Formula	Space group	System	experimental value	Method	Remark	Result
wurtzite ZnO	-	(10-10) facet, 5.6 Å thick film	bulk ZnO (P63mc): band gap 3.2 eV (bulk)	HSE06@PBE	-	calculated direct gap E_g,dir 3.004 eV
Zn2PI	P3m1	(11-20) surface, 8.1 Å film	-	PBEsol	-	electron affinity 3.5 eV
Sb4S3Se3	Pm	neutral Se vacancy (site 6 of 6), 40-atom cell	-	PBE+D3(BJ)	-	mean radial displacement of the defect's first coordination shell (positive outward) -0.256 Å; largest displacement of a host atom 0.266 Å
AlGa2N3	P3m1	neutral gallium vacancy (VGa) (site 1 of 4), 48-atom supercell	AlGa2N3 (alloy, P63mc): band gap 4.09 eV (film, photoluminescence peak)	WC	doubtful	calculated maximum gap around the Fermi energy 0.948 eV; calculated HOMO-LUMO energy gap ΔE_HL 0.141 eV
Ti3Mg2O8	C2/m	(100) facet, 4.9 Å thick film	-	PBE	-	ionization potential (IP) 5.4 eV
PtSnSe4	P2/m	two-dimensional crystal, 2 monolayers	-	LDA	-	ionization potential (IP) 5.7 eV
Ti2Ta2NbVC6	Amm2	neutral C vacancy (site 5 of 6), 24-atom cell, from the pure elements	-	r2SCAN	-	E_f 0.8 eV
ordered Hf0.5Zr1.5CSi	Pm	-	-	PBE	doubtful: it includes the strain energy of another functional's geometry	E_form -0.4 eV atom⁻¹
Ta2NbC3	P-3m1	(10-10) surface, 5.4 Å film	-	LDA	-	DOS within ~0.2 eV of E_F 0.368 states/eV per atom
SnSi3	P3m1	(11-20) surface, 8.1 Å film, hydrogen-capped	-	r2SCAN	-	electron affinity 3.2 eV
SnMn3	P6_3/mmc	(0001) facet, 6.4 Å thick film	-	PBE	-	DOS within ~0.2 eV of E_F 1.202 states/eV per atom; spin polarization near the Fermi level -11.35 %; largest local magnetic moment (spin contribution) 2.349 Bohr magnetons
Ni4Pt	C2/m	-	-	PBEsol	-	DOS within ~0.2 eV of E_F 1.572 states/eV per atom; spin polarization near the Fermi level -73.95 %; largest local magnetic moment (spin contribution) 0.654 Bohr magnetons
ordered Ta0.25Nb0.75N	P-6m2	neutral nitrogen vacancy (VN) (next to 6 Nb), 32-atom supercell	-	r2SCAN	-	mean radial displacement of the defect's first coordination shell (positive outward) -0.007 Å; largest displacement of a host atom 0.026 Å
3C-SiC	F-43m	gallium replacing silicon (GaSi), substitution level 1/16	-	PBE0	doubtful	net magnetic moment of the simulation cell (spin only) 1 Bohr magnetons
SiO2	-	(110)-oriented film, thickness ~12 Å, Se replacing the outermost O atoms	-	PBEsol	-	ionization potential (IP) 6.5 eV
BiSbSeTe2	C2/m	sheet, 2 layers	-	PBEsol	-	calculated direct gap E_g,dir 0.486 eV
FeB4	Pnnm	(010) surface, 5.3 Å film	-	LDA	doubtful	vacuum work function 6.2 eV
NbW	Pm-3m	-	-	AM05	-	mean atomic volume 16 Å^3/atom
ordered Sn0.25Si0.25Ge0.5	R3m	-	-	LAK	-	DOS within ~0.4 eV of E_F 0.023 states/eV per atom
Ta2O5	Pbam	tungsten replacing tantalum (WTa), substitution level 1/8	-	PBEsol	-	ΔE_sub 3.4 eV
PdSeO3	P21/m	sheet, 1 layer	-	HSE06@PBE	-	ionization potential (IP) 6.3 eV
WMoSe4	Pmma	sheet, 3 layers	-	r2SCAN	-	electron affinity 4.0 eV
CoFeMn	P3m1	(11-20) facet, 4.8 Å thick film	-	MEAM (force field)	-	surface energy per unit area 1.9 J/m^2
MgPb3O4	P4mm	-	-	rev-vdW-DF2	doubtful	unit-cell edge length c 9.285 Å